GaAlAs2 in P3m1 by PET-OMAD-S+D3(BJ) (machine-learned potential) => mean atomic volume 22.1 A^3/atom
Fe3Co4Ni5 in Pmm2 by DFT (PBEsol) => mean atomic volume 10.6 A^3/atom
NaBiS2 in R-3m, +0.8% biaxial strain in the (0001) plane by DFT-LDA => mean atomic volume 23.2 A^3/atom
MnZnS2 in Cm by DFT (PBEsol) => mean atomic volume 19.5 A^3/atom
Y3In5N8 in Cmm2, -2.4% (001) biaxial strain by PET-OMAD-S (machine-learned potential) => mean atomic volume 12.8 A^3/atom
Sr2FeO3Cl in P4/nmm by DFT (PBEsol) => mean atomic volume 15.4 A^3/atom [experiment: volume 15.72 Å³/atom (diffraction)]
tetragonal silicon disulfide in I-42d by DFT-LDA => mean atomic volume 20.7 A^3/atom [experiment: volume 21.34 Å³/atom (diffraction)]
SrCaZrTiO6 in I-4, -1% [100] uniaxial strain by PET-MAD-S 1.6+D3(BJ) (machine-learned potential) => mean atomic volume 12.3 A^3/atom
Ga4TeSeS2 in Fmm2 by PET-OMAD-S (machine-learned potential) => mean atomic volume 22.6 A^3/atom
Sn3GePb3 in Cm by DFT-LDA => mean atomic volume 33.0 A^3/atom
silica in P2_12_12_1 by Vashishta (force field) => mean atomic volume 13.5 A^3/atom [experiment: volume 15.57 Å³/atom (diffraction)]
PdMg in R-3m by PET-MAD-S 1.6 (machine-learned potential) => mean atomic volume 16.3 A^3/atom [experiment: PdMg (Pm-3m): volume 15.78 Å³/atom (diffraction)]
NiTi2 in Fm-3m by DFT (PBEsol) => mean atomic volume 16.0 A^3/atom [experiment: NiTi2 (Fd-3m): volume 15.11 Å³/atom (diffraction)]
ZrVW in Imma by PET-OMat-S (machine-learned potential) => mean atomic volume 17.7 A^3/atom
Co2Pd in Cmcm, nonmagnetic calculation by DFT (PBEsol) => mean atomic volume 11.8 A^3/atom
RbYHf2O6 in P4/mmm by DFT (PBE) => mean atomic volume 13.8 A^3/atom